Computed values

When BaCa4Te3Se2 [Cm, no. 8] (biaxially strained by -1.2% in the (010) plane) is calculated with PBEsol, the calculated minimum vertical band gap is 1.933 eV. We ran PBEsol on FeCo10Ni [Pmm2, no. 25] and found that its first-shell Co bond distance (max.) is 2.483 Å. When In2SbTe3 [P-3m1, no. 164] is calculated with vdW-DF2, the calculated band gap is 0.00 eV. When Y12AlSn3 [P4/mmm, no. 123] (+1.12% shear, axes [110] and [001]) is calculated with MACE-MPA-0 (machine-learned potential), the strain energy E_s is 0.426 meV/atom and the shear stress σ_s is 0.426 GPa. We ran r²SCAN+D4 on C3S2 [Cmce] and found that its calculated minimum vertical band gap is 2.370 eV. We ran TM on TiZr2Rh4Zn [R-3m, no. 166] (remark: doubtful: it includes the strain energy of another functional's geometry) and found that its E_form is -0.73 eV atom⁻¹. When Ag2HgPbS2Te2 [C2, no. 5] is calculated with TPSS (remark: doubtful: it includes the strain energy of another functional's geometry), the E_form is -0.03 eV atom⁻¹. When MoSnS2Se2 [C2/m] is calculated with rVV10, the E_form is -0.42 eV atom⁻¹. We ran HSE06 on LiBa2CuP2 [P-6m2, no. 187] and found that its E_form is -0.95 eV atom⁻¹. We ran r2SCAN on orthorhombic BaCu2Se2 (biaxially strained by +1.5% in the (001) plane) and found that its cell volume per atom is 22.1 Å³ per atom. When unstrained BaCu2Se2 (Pnma) is measured, the volume is 21.75 Å³/atom (diffraction). We ran mBEEF on CoCuInSb [P2/m, no. 10] (uniaxially strained by -0.8% along [010]) and found that its D(E) averaged from about 0.2 eV below to about 0.2 eV above E_F is 0.485 states/eV per atom. When Al5InP2As4 [P3m1, no. 156] is calculated with r2SCAN, the cell volume per atom is 22.9 Å³ per atom. We ran PBEsol on IrNi6Au [P4/mmm, no. 123] and found that its cell volume per atom is 11.7 Å³ per atom. When FeTe5 [Cmmm, no. 65] is calculated with r2SCAN, the D(E) averaged from about 0.2 eV below to about 0.2 eV above E_F is 0.298 states/eV per atom, the spin polarisation near the Fermi level is 18.09 % and the largest atomic spin magnetic moment is 3.270 μ_B. We ran r2SCAN on SrLi2S2 [I41/amd] and found that its cell volume per atom is 22.8 Å³ per atom. We ran PBEsol on Sc3Co2Ag3 [P-62m, no. 189] and found that its bulk modulus is 108 GPa. When Hf5TaAg2 [P-4m2] (-2.4% uniaxial strain along [001]) is calculated with PET-MAD-S 1.6 (machine-learned potential), the strain energy E_s is 7.499 meV/atom and the axial stress under uniaxial loading (tensile positive) is -5.119 GPa. We ran HSE06 on EuCoRh4P2 [Immm] and found that its net magnetic moment μ is 0.93 μ_B/atom. We ran PBEsol on Ca3CoNb2O9 [P-3m1, no. 164] and found that its net magnetic moment μ is 0.20 μ_B/atom. We ran r2SCAN on TaNbO5 [P4/nmm, no. 129] and found that its elastic tensor component C33 is 158.6 GPa, its elastic tensor component C44 is 43.71 GPa, its ν_VRH is 0.321, its longitudinal sound velocity v_l (polycrystalline) is 5.561 km/s, its polycrystalline shear wave velocity is 2.856 km/s and its elastic Debye temperature θ_D is 393.9 K. We ran r2SCAN on stannite-type Cu2HgSnTe4 (biaxially strained by -1.5% in the (100) plane) and found that its strain energy E_s is 2.618 meV/atom and its average in-plane normal stress (+ tensile, − compressive) is -0.897 GPa. When Hf2PdN [Cmcm, no. 63] is calculated with BEEF-vdW, the D(E) averaged from about 0.2 eV below to about 0.2 eV above E_F is 0.650 states/eV per atom. When CdSe [P42/mnm] (+1.5% biaxial strain in the (100) plane) is calculated with Stillinger-Weber (force field), the strain energy E_s is 3.360 meV/atom and the average in-plane normal stress (+ tensile, − compressive) is 1.195 GPa. When ZrW2C2 [Immm, no. 71] is calculated with AM05, the cell volume per atom is 13.1 Å³ per atom.